First-principles data

According to GGA-PBEsol, δ′-NbN [P6_3/mmc] (relaxed from P63/mmc polymorph 2) has a density of states within about 0.2 eV of the Fermi level of 0.203 states/eV per atom and a mean Fermi velocity of 4.648 10⁵ m/s.
At the r²SCAN level, Hf3Al3C5 [P63/mmc] (-1% biaxial strain in the (0001) plane) shows a strain normal to the (0001) plane of 0.478 %.
According to GGA-PBE, tetragonal Mn3O4 [I4_1/amd] ([001] axis strained uniaxially by -2.25%) (remark: not the ground state) has a mean transverse strain of 0.636 %.
According to r²SCAN, tetragonal HfTaPtZn [P4mm] has a density of 15.09 g/cm³, a mean distance to the nearest neighbour of 2.807 Å and a lattice constant a of 3.420 Å.
At the DFT-LDA level, tetragonal GaSb [I-4m2] shows a density of states within about 0.2 eV of the Fermi level of 0.379 states/eV per atom, a mean Fermi velocity of 12.28 10⁵ m/s and an energy relative to the wurtzite structure of 131.8 meV/atom.
According to PET-OMat-S (machine-learned potential), hexagonal Zr4AlN3 [P6_3/mmc] has a volume of 14 Å³ per atom.
At the GGA-PBEsol level, monoclinic Ba3Ru2S7 [C2/m] (under 1 GPa) shows a volume of 22 Å³ per atom.
According to PET-OMat-S (machine-learned potential), alpha-WSi2 (biaxially strained by -2.25% in the (100) plane) (remark: without LO-TO splitting) has a top optical phonon of 469 cm⁻¹. Experimentally, WSi2 (I4/mmm) has a highest zone-centre phonon of 450 cm⁻¹ (film, Raman scattering).
According to PET-OMAD-S (machine-learned potential), cubic MgAgZnSn [F-43m] has a lowest optical phonon at the zone centre (negative if imaginary) of 78.68 cm⁻¹.
At the PET-OMAD-S (machine-learned potential) level, tetragonal KCu2BN2 [I4/mmm] (remark: without LO-TO splitting) shows a top optical phonon of 1611 cm⁻¹.
At the PET-OMAD-S (machine-learned potential) level, trigonal AuCuSn2 [P-3m1] shows a lowest optical phonon at the zone centre (negative if imaginary) of 81.37 cm⁻¹.
At the GGA-PBEsol level, a sheet of VSe2 (uniaxial ε = +0.5% along the shortest lattice translation) (remark: not the ground state) shows a mean distance to the nearest neighbour of 2.461 Å, a height between the outermost atoms of 3.162 Å, a shortest distance from V to its first shell of neighbours of 2.461 Å, a longest distance from V to its first shell of neighbours of 2.465 Å and a transverse strain in the plane of -0.068 %.
According to HSE06@PBE, InGaSeTe [Cm] (-1.5% biaxial strain in the (100) plane) has a calculated band gap of 1.0 eV.
At the DFT-LDA level, rhombohedral NiCoSi4 [R-3m] (under 1.5 GPa) shows a density of states within about 0.2 eV of the Fermi level of 0.180 states/eV per atom.
At the GGA-PBE level, orthorhombic Sr2PdO3 [Immm] (biaxially strained by +1.5% in the (100) plane) (remark: doubtful: the gap is so narrow that the bands may be crossed or inverted) shows a calculated smallest direct gap of 0.314 eV.
According to EAM (force field), tetragonal Co5Pt3Ni2 [P4/mmm] (remark: without LO-TO splitting) has a top optical phonon of 299 cm⁻¹.
According to GGA-PBE, orthorhombic SnWO5 [Pmn2_1] has a lattice constant a of 3.817 Å, a lattice constant b of 3.893 Å, a lattice constant c of 13.66 Å, a density of 6.259 g/cm³, a mean distance to the nearest neighbour of 1.900 Å and a shortest distance from W to its first shell of neighbours of 1.788 Å.
At the LAK level, hexagonal BaLaZn2Ge2 [P-6m2] (remark: doubtful: it includes the strain energy of another functional's geometry) shows an energy of formation of -0.6 eV per atom.
At the GGA-PBE level, tetragonal Sr2HfTiO6 [P4/mmm] (+4.5% biaxial strain parallel to (110), zero out-of-plane strain) (remark: doubtful) shows a hole mass (harmonic mean over directions) of 1.434 m_e.
At the PBE+U level, monoclinic Eu3Cu4Ga7 [C2/m] shows a volume of 19 Å³ per atom.
According to GGA-PBE, rock-salt SnSe [Fm-3m] has a volume of 28 Å³ per atom. In experiments on it, the volume is 27.27 Å³/atom (diffraction).
At the GGA-PBEsol level, CsKCl2 [Cmcm] shows a bulk modulus of 16 GPa.
At the GGA-PBEsol level, Ni3S2 [R32] shows a volume of 13 Å³ per atom. In experiments on Ni3S2 (R32), the volume is 13.60 Å³/atom (diffraction).
At the GGA-PBEsol level, TaWCN [R3m] (+3% uniaxial strain along [0001]) shows a mean transverse strain of -0.793 %.
At the HSE level, Mg3HgF8 [C2/m] shows a calculated band gap of 5.4 eV.
According to rev-vdW-DF2, TaSe2 [P63/mmc] has a volume of 23 Å³ per atom. When it is measured, the volume is 21.58 Å³/atom (diffraction).
According to PET-MAD-S 1.6 (machine-learned potential), L12 LaSn3 has a shear modulus (Hill average) of 20.60 GPa, a Young's modulus (Hill average) of 54.06 GPa, an elastic constant C11 of 68.63 GPa, an elastic constant C12 of 37.48 GPa, an elastic constant C44 of 24.85 GPa and a Poisson's ratio (Hill average) of 0.312. In experiments on it, the Young's modulus is 64 GPa (nanoindentation), the C11 is 70.5 GPa (295 K, inelastic neutron scattering), the C12 is 42 GPa (295 K, inelastic neutron scattering) and the C44 is 33.5 GPa (295 K, inelastic neutron scattering).
At the r²SCAN level, monoclinic ScAlN2 [Cm] (biaxially strained by -1.5% in the (010) plane) shows a longest distance from Al to its first shell of neighbours of 1.957 Å.
According to GGA-PBEsol, cubic Pd2AgLi [Fm-3m] has a calculated band gap of 0.0 eV.
At the GGA-PBE level, hexagonal FeGe [P6/mmm] (ferromagnetically ordered) shows a net moment of 0.7 μB per atom. Experimentally, FeGe (B20, P213) has a saturation moment per atom of 0.5 μB (bulk, field-saturated helimagnet).
At the GGA-PBE level, RuNiGe [P63/mmc] shows an energy of formation of 0.0 eV per atom.
At the GGA-PBEsol level, Pt3Cd3Sn2 [Pm] shows a lattice constant a of 5.710 Å, a lattice constant b of 4.300 Å, a lattice constant c of 6.257 Å, a density of 12.55 g/cm³, a mean distance to the nearest neighbour of 2.711 Å and a β of the conventional cell of 92.52 °.